DFT results

## zinc diarsenide (ZnAs₂) in P2₁/c, #14
rev-vdW-DF2 results
volume: 23.7 A^3/atom
observed: volume 23.29 Å³/atom (diffraction)

## cadmium antimonide (CdSb) in Pbca, #61
LAK results
volume: 32.1 A^3/atom
observed: volume 28.46 Å³/atom (diffraction)

## Pt₂Er Laves phase
vdW-DF2 results
volume: 20.4 A^3/atom
observed: volume 18.11 Å³/atom (diffraction)

## Sc₂ZnS₄ thiospinel
DFT-r2SCAN results
volume: 20.6 A^3/atom

## BaEr2ZnO5 in Pnma
DFT-PBEsol results
volume: 13.2 A^3/atom
observed: volume 13.61 Å³/atom (diffraction)

## InTi₂C in P6₃/mmc, #194
DFT-PBE results
volume: 15.2 A^3/atom

## zincblende aluminum phosphide
optB88-vdW results
volume: 20.8 A^3/atom

## alpha-aluminum hydride
optB88-vdW results
volume: 8.5 A^3/atom
observed: AlH3 (Pnnm): volume 9.52 Å³/atom (293 K, diffraction)

## KAsSe2 in Cc
rVV10 results
volume: 30.9 A^3/atom
observed: KAsSe2 (P1): volume 30.79 Å³/atom (diffraction)

## chalcopyrite cadmium germanium phosphide
rev-vdW-DF2 results
volume: 22.7 A^3/atom
observed: volume 22.15 Å³/atom (diffraction)

## europium titanate (EuTiO₃) in Pm-3m, #221
vdW-DF2 results
volume: 12.7 A^3/atom
observed: volume 11.91 Å³/atom (diffraction)

## gallium phosphide (GaP)
HSE06+D3 results
volume: 19.7 A^3/atom
observed: volume 20.24 Å³/atom (diffraction)

## perite BiPbO₂Cl
RPBE results
volume: 21.9 A^3/atom
observed: volume 19.49 Å³/atom (diffraction)

## CdGdCsSe₃ in Cmcm, #63
DFT-PBE results
volume: 33.4 A^3/atom
observed: volume 31.48 Å³/atom (153 K, diffraction)

## rhombohedral chromium tribromide
revTPSS results
remark: it relaxed far from the starting structure
volume: 34.5 A^3/atom
observed: volume 25.74 Å³/atom (diffraction)

## La3Se4 in I-43d
PBE+D3 results
volume: 25.8 A^3/atom
observed: volume 26.45 Å³/atom (diffraction)

## Au₂Nb in P6/mmm, #191
BLYP results
volume: 18.6 A^3/atom
observed: volume 16.89 Å³/atom (diffraction)

## A15 Cr3Ga in Pm-3n
vdW-DF2 results
volume: 12.8 A^3/atom
observed: volume 12.58 Å³/atom (diffraction)

## Ti₂Na₂As₂O in I4/mmm, #139
optB88-vdW results
volume: 17.9 A^3/atom

## alpha-AlCe₃
vdW-DF3-opt2 results
volume: 24.9 A^3/atom
observed: volume 29.27 Å³/atom (diffraction)

## lithium gallate (LiGaO₂) in Pna2₁, #33
LAK results
volume: 10.9 A^3/atom
observed: volume 10.75 Å³/atom (diffraction)

## Na₆Si₃OS₈ in P2₁/c, #14
HSEsol results
volume: 21.6 A^3/atom

## indium(I) bromide (InBr) in Cmcm, #63
PET-MAD (a learned potential that was trained on r2SCAN), at its own relaxed structure and not DFT's results
volume: 32.5 A^3/atom
observed: volume 32.67 Å³/atom (diffraction)

## DyVO4 in I41/amd
PBE+D3 results
volume: 13.3 A^3/atom
observed: volume 13.42 Å³/atom (diffraction)